GeSi₂O₆ (#5) (-0.8% axial strain in the [001] direction) was studied in MACE-MPA-0 (machine-learned potential), where its elastic strain energy equals 0.247 meV atom⁻¹ and its uniaxial stress (tension positive) equals -0.730 GPa.

TiMoRu₂ (#123) was studied in WC, where its density of electronic states g(E) within roughly 0.2 eV on either side of the Fermi level equals 0.759 states/eV per atom and its average Fermi velocity equals 4.343 10⁵ m/s.

alpha-SnCN₂H₅I₃ (#38) (-1.5% axial strain in the [010] direction) was studied in r2SCAN, where its electron effective mass equals 0.24 m₀.

InScO3 (P63/mmc) (at 3 GPa) was studied in PBEsol, where its unit-cell parameter a equals 3.414 Å, its unit-cell edge length c equals 12.44 Å, its density ρ equals 5.494 g/cm3, its ⟨dNN⟩ equals 2.070 Å and its average distance from the Sc site to its 5 nearest neighbors equals 2.020 Å.

SiC (#187) was studied in LDA, where its average volume per atom equals 8.9 Å³ per atom. Measurements on SiC (R3m) find a volume of 10.33 Å³/atom (diffraction).

A freestanding sheet of HfSnSe₄ (-2% uniaxial strain along the shortest lattice vector) was studied in PBE, where its density of electronic states g(E) within roughly 0.2 eV on either side of the Fermi level equals 0.183 states/eV per atom and its 2D uniaxial stress σ (positive in tension) equals -1.334 N/m.

Within rev-vdW-DF2, CuGaO₂ (#36) (+1.5% (010) biaxial strain) is found to have a maximum distance from O to its first-shell neighbors of 2.147 Å and a (010) out-of-plane strain of -1.624 %.

HfNb3O8 (C2/m) was studied in LDA, where its density of electronic states g(E) within roughly 0.4 eV on either side of the Fermi level equals 0.546 states/eV per atom.

Within LDA, PbZnNCl (#156) (+1.5% (0001) biaxial strain) is found to have an electron effective mass of 0.37 m₀.

Within WC, antiperovskite Co₃SnC (+1.2% (001) biaxial strain) is found to have an average volume per atom of 11.3 Å³ per atom.

ZnGeAs2 (R3m) was studied in PET-MAD-S 1.6 (machine-learned potential), where its total-energy difference E − E_I4̄2d equals 52.22 meV atom⁻¹.

Within PBE+D3(BJ), WMoTe4 (Pmn21) (+0.5% biaxial strain in the (001) plane) is found to have a maximum distance from Mo to its first-shell neighbors of 2.871 Å and a (001) out-of-plane strain of -0.606 %.

Within PBE+U, Sr₅V₂BiO₁₀ (#8) is found to have a heat of formation of -2.83 eV per atom.

Within PBE, NiMn (#123) (-1.5% axial strain in the [001] direction) is found to have a maximum atom-resolved spin moment of 2.795 μ_B.

Within LDA (VWN), Tl3BrI2 (P4/mmm) is found to have a calculated smallest valence-to-conduction band gap at the same k-point of 1.633 eV.

Within rev-vdW-DF2, Ge₄SSe₂Te (#6) is found to have a unit-cell parameter a of 4.450 Å, a unit-cell parameter b of 3.919 Å, a unit-cell edge length c of 11.07 Å, a density ρ of 5.230 g/cm3, a ⟨dNN⟩ of 2.560 Å and a lattice angle β of the conventional cell of 90.64 degrees.

Within PET-OMat-S+D3(BJ) (machine-learned potential), WMo₃S₈ (#44) (remark: without LO-TO splitting) is found to have a highest optical phonon frequency at Γ of 461 cm-1.

wurtzite ZnO (#186) (+1.6% axial strain in the [11̄00] direction) was studied in GW (G0W0 from PBE), where its calculated smallest valence-to-conduction band gap at the same k-point equals 1.854 eV. When unstrained ZnO (P63mc) is measured, the band gap is 3.35 eV (300 K).

La₈N₄S₃Se₃ (#6) was studied in MACE-MPA-0 (machine-learned potential), where its VRH shear modulus G equals 29.15 GPa and its VRH-averaged elastic modulus E equals 74.72 GPa.

Co4InGa (P-6m2) was studied in LDA, where its unit-cell parameter a equals 4.122 Å, its unit-cell edge length c equals 4.883 Å, its density ρ equals 9.714 g/cm3 and its ⟨dNN⟩ equals 2.360 Å.

Within PBE+D3(BJ), InGa₃Se₄ (#156) (-1.5% (0001) biaxial strain) is found to have an average volume per atom of 25.0 Å³ per atom.

Within AM05, Zr₃TiO₈ (#221) is found to have an average volume per atom of 10.4 Å³ per atom.

Within PBEsol, Na₂MnF₄ (#139) is found to have an average volume per atom of 14.3 Å³ per atom.

Within PBE, LaAgTa₂O₇ (#119) is found to have a direction-averaged hole mass mh (harmonic mean) of 2.010 m₀.

Within PBEsol, MoSi (#198) is found to have a density of electronic states g(E) within roughly 0.2 eV on either side of the Fermi level of 0.668 states/eV per atom.

Cd₃Hg₂S₂Te₃ (#8) (-3% (001) biaxial strain) was studied in PBE+D3(BJ), where its average volume per atom equals 30.5 Å³ per atom.

Within BLYP, OsS₂ (#205) (constrained to the OsSe₂ lattice) (remark: doubtful) is found to have a density of electronic states g(E) within roughly 0.4 eV on either side of the Fermi level of 0.276 states/eV per atom.

Within MACE-MPA-0 (machine-learned potential), VTaC₂ (#166) is found to have an average volume per atom of 10.1 Å³ per atom.

AlBN₂ (#26) (+1% axial strain in the [100] direction) was studied in PBEsol, where its average volume per atom equals 8.1 Å³ per atom.

Ba₃B₂As₄ (#19) (+2% (010) biaxial strain) was studied in SevenNet-l3i5+D3(BJ) (machine-learned potential), where its average volume per atom equals 31.3 Å³ per atom.

Within PBEsol, SnPbSeTe (#6) is found to have a density ρ of 7.282 g/cm3, a ⟨dNN⟩ of 2.951 Å, a unit-cell parameter a of 4.382 Å, a unit-cell parameter b of 4.383 Å, a unit-cell edge length c of 6.321 Å and a lattice angle β of the conventional cell of 90.02 degrees.

Within PW91, Ge₂Si₃C₅ (#156) is found to have a calculated band-gap energy of 1.88 eV.